Computed values

- Ac2 Bi1 H3 (C2/m): r2SCAN + SOC r2SCAN gap with the coupling 0.68 eV
- C9H14N4O3 (Pc): r2SCAN + SOC r2SCAN gap with the coupling 3.51 eV
- Au1 Rb1 S2 Se1 (C2/c): r2SCAN + SOC r2SCAN gap with the coupling 1.74 eV
- As1 La1 O3 (R3m): r2SCAN + SOC r2SCAN gap with the coupling 4.40 eV
- I2 O6 Se2 Sr3 (C2): r2SCAN + SOC r2SCAN gap with the coupling 4.31 eV
- Be1 Br4 Cs1 Tl1 (P2_1/m): r2SCAN + SOC r2SCAN gap with the coupling 3.64 eV
- BaY2O4 (Cmcm): r2SCAN + SOC r2SCAN gap with the coupling 3.42 eV
- Rb4PdO2 (R-3m): r2SCAN + SOC r2SCAN gap with the coupling 1.30 eV
- Li2PbCeBr8 (P-1): r2SCAN + SOC r2SCAN gap with the coupling 0.74 eV
- monoclinic CaSi2O5: r2SCAN + SOC r2SCAN gap with the coupling 5.84 eV
- Cd2 O6 Sc1 Ta1 (P2_1/c): r2SCAN + SOC r2SCAN gap with the coupling 3.27 eV
- Fr3 H7 Ru1 (Fmm2): r2SCAN + SOC r2SCAN gap with the coupling 2.42 eV
- hexagonal perovskite Ba5Nb4O15: r2SCAN + SOC r2SCAN gap with the coupling 3.20 eV [measured: band gap 3.59 eV (powder, UV-vis diffuse reflectance)]
- Cl6 In1 Li1 Th1 (P-31c): r2SCAN + SOC r2SCAN gap with the coupling 3.31 eV
- C14H11FN2O3 (Cc): r2SCAN + SOC r2SCAN gap with the coupling 1.90 eV
- Br1 Cs1 I1 K1 (R3m): r2SCAN + SOC r2SCAN gap with the coupling 4.16 eV
- C9H11BrN2O4 (P2_1): r2SCAN + SOC r2SCAN gap with the coupling 3.11 eV
- C14H11ClO2 (P-1): r2SCAN + SOC r2SCAN gap with the coupling 2.55 eV
- CaPdO3 (Imma): r2SCAN + SOC r2SCAN gap with the coupling 0.24 eV
- elpasolite Cs2NaLuCl6 (Fm-3m): r2SCAN + SOC r2SCAN gap with the coupling 5.90 eV
- H3 La1 S3 (P6_3/m): r2SCAN + SOC r2SCAN gap with the coupling 2.75 eV
- silver copper sulfide (AgCuS) (Cmcm): r2SCAN + SOC r2SCAN gap with the coupling 0.40 eV [measured: AgCuS (room-temperature orthorhombic (beta), Cmc21): band gap 0.9 eV (optical diffuse reflectance)]
- Al2 Ca1 O6 Si1 (Cc): r2SCAN + SOC r2SCAN gap with the coupling 5.61 eV
- K2 Li2 S1 Se1 (P4mm): r2SCAN + SOC r2SCAN gap with the coupling 3.35 eV
- In1 Na1 S4 Sn1 (I-4): r2SCAN + SOC r2SCAN gap with the coupling 2.61 eV [measured: In1 Na1 S4 Sn1 (hexagonal): band gap 2.4 eV]
- C10H9ClN2O (P-1): r2SCAN + SOC r2SCAN gap with the coupling 3.23 eV
- Ga1 O13 Pb4 Sb3 (R3m): r2SCAN + SOC r2SCAN gap with the coupling 1.49 eV
- Na2BePH (P21/m): r2SCAN + SOC r2SCAN gap with the coupling 2.14 eV
- PbAl2Si2O8 feldspar: r2SCAN + SOC r2SCAN gap with the coupling 4.40 eV
- C20H14ClNO3 (P-1): r2SCAN + SOC r2SCAN gap with the coupling 2.73 eV
- C21H30AgF6Sb (R3): r2SCAN + SOC r2SCAN gap with the coupling 3.81 eV
- magnesium dititanate (MgTi2O5) (Cmcm): r2SCAN + SOC r2SCAN gap with the coupling 3.20 eV [measured: band gap 3.4 eV (pseudobrookite)]